At the BEEF-vdW level, PbInI3 [R-3, No. 148] shows a calculated bandgap of 2.16 eV. According to HSE06, tungsten oxytetrabromide [I4, No. 79] has a calculated bandgap of 1.81 eV. According to HSE06, quartz-type germanium dioxide has a calculated bandgap of 5.49 eV. Measurements on it find a band gap of 6.6 eV (hexagonal, quartz type). At the r2SCAN level, YCo2BeSi [P4/mmm, No. 123] shows a calculated bandgap of 0.00 eV. At the HSE06 level, copper germanium sulfide [Imm2, No. 44] shows a calculated bandgap of 0.75 eV. As measured, Cu2GeS3 (Cc) has a band gap of 1.65 eV (powder, 295 K, quantum-efficiency edge). According to HSE06, Mg2ScTaO6 [R3] has a calculated bandgap of 6.12 eV. According to HSE06, RaSn2P2 [P42mc] has a calculated bandgap of 1.59 eV. At the HSE06 level, La4O4Se3 [Amm2, No. 38] shows a calculated bandgap of 2.24 eV. In experiments on it, the optical gap is 1.9 eV (roughly, at an unstated temperature, by diffuse reflectance). At the r2SCAN+rVV10 level, alpha-SnO [P4/nmm] shows a calculated bandgap of 0.00 eV. Experimentally, SnO (P4/nmm) has a band gap of 0.7 eV. At the GW (G0W0 from r2SCAN) level, CaBe2As2 [P-3m1, No. 164] shows a calculated bandgap of 1.72 eV. According to HSE06+D3, Sn2TeBr2 [R-3m] has a calculated bandgap of 1.51 eV. At the G0W0 with spin-orbit coupling level, Tl2SiSe3 [P-1, No. 2] shows a calculated bandgap of 2.49 eV. When Tl2SiSe3 (phase not stated) is measured, the band gap is 2.1 eV. According to DD-r2SCANH with spin-orbit coupling, magnesium orthogermanate [Fd-3m, No. 227] has a calculated bandgap of 7.09 eV. Experimentally, Mg2GeO4 (spinel, Fd-3m) has an optical gap of 5.1 eV (film, spectroscopic ellipsometry). At the HSE06 level, lutetium chloride [C2/m, No. 12] shows a calculated bandgap of 6.18 eV. According to DD-r2SCANH with spin-orbit coupling, BaCu2S2 [I4/mmm, No. 139] has a calculated bandgap of 1.43 eV. In the lab, BaCu2S2 (α, Pnma) shows a band gap of 2.3 eV. At the DD-r2SCANH with spin-orbit coupling level, scheelite-type rubidium pertechnetate shows a calculated bandgap of 7.02 eV. At the DD-r2SCANH with spin-orbit coupling level, NaScZr2N4 [R-3m, No. 166] shows a calculated bandgap of 2.50 eV. At the r2SCAN level, PbNbSe2 [P-6m2] shows a calculated bandgap of 0.00 eV. According to vdW-DF3-opt2, La2OsI2 [R-3m, No. 166] has a calculated bandgap of 0.29 eV. At the HSE06 level, Zn2GeMo2O8 [P63cm, No. 185] shows a calculated bandgap of 3.01 eV. According to HSE06, KMnSb [Cmcm, No. 63] has a calculated bandgap of 1.60 eV. At the HSE06 level, BaSr2SiO [Imma, No. 74] shows a calculated bandgap of 0.55 eV. At the HSE06 level, lead bismuth oxyiodide [Cmcm, No. 63] shows a calculated bandgap of 2.84 eV. As measured, PbBiO2I (I4/mmm) has a band gap of 1.9 eV. At the HSE06 level, tritin tetroxide [C2/m, No. 12] shows a calculated bandgap of 1.87 eV. In experiments on Sn3O4 (phase not stated), the band gap is 2.9 eV (approximate value).